Crystal & Space group & Case & Theory & Remark & Result & observed \\
\hline
In4NAs3 & R3m & -1.6% biaxial strain in the (0001) plane & PET-OMat-S (machine-learned potential) & without LO-TO splitting & ω$_{max}$(Γ) 466 cm^-1 & - \\
MoPt4 & I4/m & - & PET-OMat-S (machine-learned potential) & - & volume 15.5 Å³/atom & - \\
orthorhombic Co$_{2}$Al$_{2}$PbSi & #74 & - & HSE06 hybrid DFT & - & E$_{f}$ -0.08 eV per atom & - \\
Co3InN & Pm-3m & - & DFT-LDA & - & net spin moment 0.44 μB/atom & - \\
rhombohedral BiFeO3 & R3c & -2% biaxial strain in the (10-10) plane & DFT (PBEsol) & - & volume 11.9 Å³/atom & unstrained BiFeO3 (R3c): volume 12.36 Å³/atom (296 K, diffraction) \\
hexagonal PbSTe & #186 & - & r²SCAN+rVV10 & - & E$_{f}$ -0.08 eV per atom & - \\
tetragonal MgLuNS & #123 & - & PET-OMat-S+D3(BJ) (machine-learned potential) & - & bulk modulus B$_{0}$ 124 GPa & - \\
orthorhombic silicon disulfide & - & - & PBEsol+D3(BJ) & doubtful: it relaxed to a cell whose proportions differ from the given one's by over 8% & volume 22.0 Å³/atom & volume 24.96 Å³/atom (diffraction) \\
orthorhombic Al$_{4}$ZrTiO$_{10}$ & #38 & - & MACE-MPA-0 (machine-learned potential) & - & E$_{f}$ -3.20 eV per atom & - \\
rock-salt aluminum nitride & - & biaxial ε$_{∥}$ = -0.5%, (111) plane & PET-OMAD-S+D3(BJ) (machine-learned potential) & - & strain energy E$_{s}$ 0.971 meV/atom; average in-plane stress (tensile positive) -3.806 GPa & - \\
monoclinic Cs$_{2}$PuBr$_{5}$Cl & #8 & - & DFT (PBEsol) & - & volume 35.5 Å³/atom & - \\
rhombohedral In$_{3}$AlSb$_{2}$As$_{2}$ & #160 & biaxial ε$_{∥}$ = -1.2%, (0001) plane & r2SCAN meta-GGA & - & unit-cell parameter a 4.348 Å; lattice constant c 43.59 Å; ρ 5.338 g/cm3; average distance from each atom to its closest neighbor 2.633 Å; shortest Sb–neighbor distance in the first coordination shell 2.750 Å; maximum first-shell bond length around antimony 2.821 Å & - \\
cubic ScRhCuSi & #216 & same cell size and shape as ScRhCuAl & OFR2 & - & average DOS within approximately ±0.2 eV of the Fermi level 0.527 states/eV per atom; mean carrier speed at the Fermi energy 4.405 10⁵ m/s & - \\
orthorhombic ZrTa$_{3}$Zn$_{2}$ & #42 & - & r2SCAN meta-GGA & - & bulk resistivity at room temperature 79.5 micro-ohm cm & - \\
chalcopyrite magnesium silicon phosphide & - & - & r2SCAN meta-GGA & - & elastic modulus C$_{33}$ 90.00 GPa; elastic modulus C$_{44}$ 57.47 GPa; ν (Hill average) 0.293; polycrystalline longitudinal sound velocity 7.580 km s⁻¹; S-wave velocity of the polycrystalline material 4.101 km s⁻¹; Debye temperature (elastic) 495.7 K & - \\
monoclinic Na$_{3}$AlGa$_{2}$O$_{6}$ & #12 & - & HSE06 hybrid DFT & - & E$_{f}$ -2.13 eV per atom & - \\
rhombohedral Na$_{2}$SnGeBr$_{6}$ & #146 & - & HSE06 hybrid DFT & - & E$_{f}$ -1.13 eV per atom & - \\
rhombohedral CaCrF$_{6}$ & #166 & same cell size and shape as SrCrF$_{6}$ & SOGGA11 & - & net spin moment 0.25 μB/atom & - \\
tetragonal Na$_{2}$CdGeSe$_{4}$ & #121 & - & MACE-MPA-0 (machine-learned potential) & - & E$_{f}$ -0.71 eV per atom & - \\
As2Se3 & C2/m & +3% uniaxial strain along [100] & PET-OMat-S+D3(BJ) (machine-learned potential) & without LO-TO splitting & ω$_{max}$(Γ) 246 cm^-1 & - \\
monoclinic MgGeP$_{2}$O$_{8}$ & #12 & - & r2SCAN meta-GGA & - & ρ 3.796 g/cm3; average distance from each atom to its closest neighbor 1.591 Å; unit-cell parameter a 7.676 Å; length of lattice vector b 5.141 Å; lattice constant c 6.362 Å; angle between the a and c axes of the conventional cell 91.10 degrees & - \\
tetragonal MgScY & #107 & - & DFT (PBEsol) & doubtful: the average over energy may be far from the value at the Fermi level itself, and can even change the other way & average DOS within approximately ±0.2 eV of the Fermi level 1.607 states/eV per atom & - \\
orthorhombic Ba$_{2}$Au$_{3}$Ge & #25 & - & r2SCAN meta-GGA & - & E$_{f}$ -0.74 eV per atom & - \\
orthorhombic Rb$_{2}$CdI$_{3}$Cl & #71 & same cell size and shape as Rb$_{2}$MgI$_{3}$Cl & r2SCAN meta-GGA & without LO-TO splitting & ω$_{max}$(Γ) 315 cm^-1 & - \\